In experiments on ClCs (Pm-3m), the bulk modulus is 17.1 GPa (isothermal, static compression). When B2 ClCs is calculated with PBE0, the bulk modulus K is 16 GPa.

As measured, Al5O12Y3 (Ia-3d) has a volume of 10.82 Å³/atom (296 K, diffraction). We ran PBE+D3 on YAG (Al5O12Y3) and found that its volume per atom is 10.9 Å³ per atom.

When Eu3Fe5O12 (Ia-3d) is measured, the shear modulus is 74.5 GPa (garnet, 298 K, Hill average of single-crystal stiffnesses), the Young's modulus is 192.6 GPa (garnet, 298 K, Hill average of single-crystal stiffnesses), the Poisson's ratio is 0.293 (garnet, 298 K, Hill average of single-crystal stiffnesses), the C11 is 251 GPa (garnet, single crystal, 300 K) and the C12 is 107 GPa (ultrasonic velocities). When cubic Eu3Fe5O12 [Ia-3d] is calculated with HSEsol, the aggregate shear modulus is 79.9 GPa, the E_iso is 207 GPa, the Poisson's ratio of a randomly oriented polycrystal is 0.298, the elastic stiffness constant C11 is 284 GPa, the elastic stiffness constant C12 is 115 GPa and the elastic stiffness constant C13 is 115 GPa.

As measured, AlN (P63mc) has a refractive index of 2.1. We ran r2SCAN with independent particles and HSE06's gap, at 589 nm on AlN (on the r2SCAN structure) and found that its refractive index is 2.03 and its birefringence is 0.0404.

As measured, CoO3Ti (R-3) has an ordered moment of 3.08 μB (ilmenite, for Co, 1.5 K, neutron powder diffraction). When ilmenite-type CoO3Ti is calculated with r2SCAN meta-GGA, the m_spin(Co) is 2.52 Bohr magnetons.

Experimentally, CdIn2S4 (Fd-3m) has a refractive index of 2.55. We ran r2SCAN with independent particles and HSE06's gap, at long wavelengths on spinel CdIn2S4 (on the r2SCAN structure) and found that its refractive index is 2.49 and its birefringence is 0.000.

We ran r2SCAN meta-GGA on rhombohedral Fe3Y [R-3m] and found that its cohesion energy is 4.52 eV per atom.

When half-Heusler BiGdPd is calculated with optB86b-vdW, the elastic stiffness constant C33 is 132 GPa, the elastic stiffness constant C44 is 36.9 GPa and the elastic stiffness constant C66 is 36.9 GPa.

When α-O8P2Sr3 is calculated with HSE06 hybrid DFT, the elastic stiffness constant C33 is 183 GPa, the elastic stiffness constant C44 is 40.4 GPa and the elastic stiffness constant C66 is 40.7 GPa.

We ran revPBE on hambergite (BBe2HO4) and found that its calculated smallest direct band-gap energy E_g,dir is 5.91 eV.

When NaCeP2Se6 [P21/c] is calculated with optB86b-vdW, the net magnetization is 0.10 μB/atom.

Experiment gives MgTe (phase not stated) a cohesive energy of 571 kJ/mol, or 2.96 eV per atom (heats of formation). When wurtzite MgTe (on the r2SCAN+rVV10 structure) is calculated with AFQMC, the cohesion energy is 3.06 eV per atom.

We ran PBE+D3 on cubic B6Si [Pm-3m] (remark: D3 may have made this false; from a calculation that gave no moduli) and found that its elastic stiffness constant C11 is 428 GPa, its elastic stiffness constant C12 is 26.5 GPa, its elastic stiffness constant C13 is 26.5 GPa, its elastic stiffness constant C33 is 428 GPa, its elastic stiffness constant C44 is -12.3 GPa and its elastic stiffness constant C66 is -12.3 GPa.

When La2O7Ti2 (P21) is measured, a = 7.809, b = 5.546, c = 13.014 Å (powder diffraction, on the paper's own axes). We ran revPBE+D3 on monoclinic La2O7Ti2 and found that its unit-cell parameter a is 7.772 Å, its b is 5.557 Å, its lattice parameter c is 13.069 Å and its ∠(a, c) is 98.59 deg.

When hexagonal Lu5Sn3 [P6_3/mcm] is calculated with HSEsol, the volume per atom is 25.8 Å³ per atom.

We ran HSE06 hybrid DFT on orthorhombic KNb3O8 [Cmcm] (on the r2SCAN structure) and found that its calculated smallest direct band-gap energy E_g,dir is 4.26 eV.

In experiments on BrCuSe3 (phase not stated), the optical gap is 2.0 eV (single crystal, 298 K, approximate value, spectral reflectance). When orthorhombic BrCuSe3 [Pmna] is calculated with AM05, the calculated E_g is 1.09 eV.

Experiment gives CHf2Sn (P63/mmc) a bulk modulus of 169 GPa (211 MAX phase, hexagonal, powder, 300 K, high-pressure energy-dispersive XRD in DAC). We ran HSE06+D3 on CHf2Sn MAX phase and found that its bulk modulus K is 163 GPa.

When Pd2Ge (P-62m) is measured, a = 6.712, c = 3.408 Å (Fe2P type). We ran DFT (PBEsol) on hexagonal Pd2Ge [P-62m] and found that its unit-cell parameter a is 6.718 Å and its lattice parameter c is 3.388 Å.

Experiment gives Ru2TiGe (Fm-3m) a = 6.034 Å (polycrystal, 300 K, powder X-ray diffraction). When Ru2TiGe [Fm-3m] is calculated with HSE06 hybrid DFT, the unit-cell parameter a is 6.010 Å.

When InTe (I4/mcm) is measured, the formation enthalpy is -17.2 kcal/mol, or -0.373 eV/atom (298 K). We ran revPBE on InTe [Fm-3m] and found that its formation enthalpy is -0.29 eV per atom.

Measurements on TaB2 (P6/mmm) find a Debye temperature of 545 K. When AlB2-type TaB2 [P6/mmm] is calculated with rev-vdW-DF2, the longitudinal velocity of sound is 6.83 km/s, the transverse elastic wave velocity is 4.01 km/s and the Θ_D is 630 K.

When KOH [P21/c] is calculated with rev-vdW-DF2, the calculated smallest direct band-gap energy E_g,dir is 3.83 eV.

As measured, CsIO3 (R3m) has a band gap of 4.2 eV (powder). When rhombohedral CsIO3 [R3m] is calculated with HSE06, corrected for spin-orbit coupling, the calculated E_g is 4.37 eV.